First-principles data

| compound | symmetry | case | functional | remark | result | experimental value |
|---|---|---|---|---|---|---|
| ThCo₂Ni₃(041) surface | Cmmm, no. 65 | - | DFT-r2SCAN | - | workfunction 4.0 eV | - |
| Sc₄NCl₅ | C2/m, no. 12 | - | DFT-r2SCAN | - | first peak position above the first inflection point 0.5 eV | - |
| Sc₃AsTe₂ | C2/m, no. 12 | - | DFT-PBEsol | - | E_f -1.3 eV atom⁻¹ | - |
| BiAlTeO₆ | P312, no. 149 | temperature: 300 | Boltzmann equation in the hybrid HSE06 | - | average κ_L at room temperature (HSE06, BTE) 6.02 W/m·K; min. principal κ_L (300 K, BTE, HSE06) 4.84 W/m·K; κ_L anisotropy (max/min) at room temperature from the HSE06 phonon BTE 1.37; average fractional linewidth Γ/ω at room temperature from the HSE06 phonon BTE 1.31 %; wave-like tunneling fraction of κ_L at room temperature from the Boltzmann transport equation with HSE06 3.58 % | - |
| Gd₃GaO₆ | Cmc2₁, no. 36 | - | Boltzmann equation in r²SCAN | without scattering by spins | max/min LTC anisotropy at room temperature (DFT-r2SCAN + BTE) 1.53; lowest directional κ_L at room temperature (r2SCAN, phonon BTE) 4.06 W/m·K; isotropic average of the lattice thermal conductivity at room temperature at the r2SCAN level 5 W/m·K | thermal conductivity = 3.2 W/(m K) (polycrystal, 98% dense, 295 K, laser flash) |
| CuBe₂GaSe₄ | I4̄, no. 82 | temperature: 300 | DFT-r2SCAN | - | κ_ph ∥ c (300 K, BTE, r2SCAN) 14.36 W/m·K | - |
| Mg₃CdTe₄ | P4̄m2, no. 115 | - | DFT-HSE06 | - | theoretical direct gap E_g^dir 2.77 eV | Mg3CdTe4 (alloy, F-43m): band gap = 2.8 eV (film) |
| LiGaTeS | I2₁2₁2₁, no. 24 | - | DFT-HSE06 | - | theoretical E_g 3.0 eV | - |
| CdBeTe₂ | Pna2₁, no. 33 | - | r²SCAN+rVV10 | - | lattice thermal conductivity along the most conductive direction at room temperature (BTE, r2SCAN) 6.11 W/m·K; gain in phonon thermal conductivity at room temperature on removing isotope scattering (r2SCAN with a dispersion correction) 2.2 % | - |
| In4GeS3 | I4/mmm | - | DFT-r2SCAN | - | E_f -0.4 eV atom⁻¹ | - |
| FeCo5 | P-3m1 | (10-10) surface | DFT-r2SCAN | - | surface energy σ 2.7 J m-2 | - |
| V₂Si₂O₇ | P1̄, no. 2 | - | r²SCAN+U | - | wavenumber of the lowest optical phonon at the Γ point 117 cm^-1 | - |
| HfH₂S | P3̄m1, no. 164 | - | r²SCAN+rVV10 | - | E_f -1.0 eV atom⁻¹ | - |
| IrV₃O₉ | C2/c, no. 15 | - | r²SCAN+U | - | D_calc 4.07 g cm⁻³; energy above the convex hull of competing phases 17 meV/atom | - |
| CsMnH₃(101̄0) surface | P6₃/mmc, no. 194 | - | DFT-r2SCAN | - | E_vac − E_VBM 2.3 eV | - |
| monoclinic ZrO2 | P21/c | - | DFT-r2SCAN | - | bulk modulus B_0 189 GPa | bulk modulus = 159 GPa (powder, 298 K, synchrotron X-ray diffraction under hydrostatic pressure) |
| Ba3OTe2 | P4/nmm | - | DFT-r2SCAN | - | D_calc 5.19 g cm⁻³; energy above the convex hull of competing phases 8 meV/atom; cohesive energy E_c 4.61 eV atom⁻¹ | - |
| HfZrN₂ | R3̄m, no. 166 | - | DFT-r2SCAN | - | r2SCAN logarithmically averaged phonon energy ħω_log 25.9 meV; r2SCAN London penetration depth λ_L in the clean limit 34 nm; clean-limit coherence length (r2SCAN) 53 nm; Fermi-surface variation of the superconducting energy gap Δ calculated with r2SCAN 48 %; λ⟨ω²⟩ (r2SCAN) 1165 meV² | - |
| BT2 (BaTi₂O₅) | C2, no. 5 | temperature: 100 | Boltzmann equation in r²SCAN | - | average lattice thermal conductivity at 100 K from the Boltzmann transport equation with r2SCAN 8.60 W/m·K; lowest directional κ_L at 100 K (r2SCAN, phonon BTE) 7.40 W/m·K; max/min LTC anisotropy at 100 K (DFT-r2SCAN + BTE) 1.26; mean relative phonon linewidth at 100 K (BTE, r2SCAN) 0.81 %; off-diagonal share of the lattice thermal conductivity at 100 K from r2SCAN Boltzmann transport 1.80 % | - |
| Mg₅CdO₆ | C2/m, no. 12 | - | derived from AMSET without the carriers' screening of phonons (r²SCAN's bands fitted to HSE06's, with spin-orbit coupling), and from the phonons' Boltzmann equation (r²SCAN) | - | n-type zT_max at 900 K with κ_lat extrapolated from 300 K 0.0625 | - |
| Cd5Te4Se | R3m | - | r²SCAN+rVV10 | - | bulk modulus B_0 44 GPa | - |
| Ni-diopside (CaNiSi₂O₆) | - | - | r²SCAN+U | - | shear modulus μ 70 GPa; elastic modulus 176 GPa | - |
| P2-sodium cobalt oxide | P6₃/mmc, no. 194 | - | r²SCAN+U | - | shear modulus μ 97 GPa; elastic modulus 243 GPa | - |
| BaSr₂Y₂Cu₂PtO₁₀ | C2/m, no. 12 | temperature: 300, grain: 20 | r²SCAN+U | without scattering by spins | phonon thermal conductivity κ_ph in the direction where it is highest, from the Boltzmann equation with r2SCAN+U at room temperature 1.76 W/m·K; κ_l,avg (300 K, isotopically pure, BTE, r²SCAN+U) 1.58 W/m·K; r2SCAN+U phonon thermal conductivity in the a direction at room temperature from Boltzmann transport theory 1.52 W/m·K; lattice thermal conductivity along the b axis at room temperature (BTE, r2SCAN+U) 1.63 W/m·K; κ_L along c at room temperature (r2SCAN+U, phonon BTE) 1.67 W/m·K | - |
| Tl₂Ti₂O₅ | C2/m, no. 12 | - | DFT-HSE06 | - | theoretical E_g 3.4 eV | - |
| n = 3 Ruddlesden-Popper Ca₄Ti₃O₁₀ | - | - | DFT-r2SCAN | - | mean free path above which phonons carry half of the heat at room temperature (Boltzmann transport, r²SCAN) 3.3 nm; four-phonon contribution to the total scattering rate of heat-carrying phonons at room temperature (BTE, r2SCAN) 14.4 % | - |
| ScCoSi | Pnma, no. 62 | - | DFT-r2SCAN | - | shear modulus μ 89 GPa; elastic modulus 217 GPa | - |
| Sr₂O(CN₂) | Ibam, no. 72 | - | rev-vdW-DF2 | - | E_f -1.5 eV atom⁻¹ | - |
| MgHg₂Te₃ | Cc, no. 9 | - | DFT-r2SCAN | - | r2SCAN electron-phonon coupling constant λ at a doping of 0.1 holes per atom 0.34; r2SCAN ω_ln for hole doping of 0.1 per atom 4.9 meV; superconducting T_c from an anisotropic r2SCAN calculation at a hole concentration of 0.1 per atom 0.0 K; r2SCAN superconducting transition temperature at a doping of 0.1 holes per atom 0.0 K | - |
| GaAlN2 | Pna21 | - | r²SCAN+rVV10 | - | mean atomic volume 11 Å³/atom | - |
| spinel AgIn₅S₈ | - | - | Boltzmann equation in r²SCAN | - | off-diagonal share of the lattice thermal conductivity at room temperature from r2SCAN Boltzmann transport 10.92 %; max/min LTC anisotropy at room temperature (DFT-r2SCAN + BTE) 1.00; lowest directional κ_L at room temperature (r2SCAN, phonon BTE) 2.30 W/m·K; mean relative phonon linewidth at room temperature (BTE, r2SCAN) 3.11 %; average lattice thermal conductivity at room temperature from the Boltzmann transport equation with r2SCAN 2.30 W/m·K | AgIn5S8 (alloy, Fd-3m): thermal conductivity = 2.6 W/(m K) (300 K, absolute steady-state method) |
| Na₂ZnSiTe₄ | I4̄, no. 82 | - | DFT-r2SCAN | - | E_f -0.6 eV atom⁻¹ | - |